Formula, Space group, Case, lab value, Method, Volume per atom [A^3/atom]
δ′-dititanium nitride, -, under biaxial strain of +2% in the (001) plane, unstrained Ti2N (I41/amd): volume 12.58 Å³/atom (diffraction), PET-OMat-S (machine-learned potential), 13.1
Cd2MgSe3, Cc, -, -, PET-OMat-S (machine-learned potential), 28.9
CaCu2GeTe4, I-42m, -, -, HSE06, 30.6
Pb5C4Ge, I-4m2, under biaxial strain of -0.5% in the (001) plane, -, r²SCAN, 21.1
GaAgTa, P4/nmm, -, -, HSE06, 17.3
Zn7STe6, R-3m, -, -, GGA-PBEsol, 21.6
GaCuC4N4, P-43m, "ε_[111] = -0.75%, uniaxial", -, PET-OMat-S (machine-learned potential), 20.1
Cs3PS3, R3m, +1.5% uniaxial strain along [1-100], -, LDA, 30.7
InCd2KTe2Se2, Fmm2, -, -, r²SCAN, 34.0
LiFeF4, I-4, -, -, GGA-PBEsol, 25.0
Al7P3As3Sb, R3m, -, -, GGA-PBEsol, 22.6
V2WTaC4, P2/m, -, -, PET-OMat-S (machine-learned potential), 10.0
GaIn2N3, P-3m1, under biaxial strain of +2% in the (0001) plane, -, GFN1-xTB (tight binding), 13.4
InAu2Pt, I-4m2, -, -, r²SCAN, 17.5
YB2C2, P4/mbm, -, -, SCAN, 10.2
SiSn, P6_3mc, under biaxial strain of +2% in the (0001) plane, -, r²SCAN, 28.1